Simulation summary

Calculations on bismuth tellurium iodide (P63mc) with r²SCAN+D3(BJ) (remark: without LO-TO splitting) yield an ω_max(Γ) of 157 cm⁻¹. As measured, BiTeI (trigonal layered ambient-pressure phase, P3m1) has a highest zone-centre phonon of 150 cm⁻¹ (single crystal, polarised Raman spectroscopy).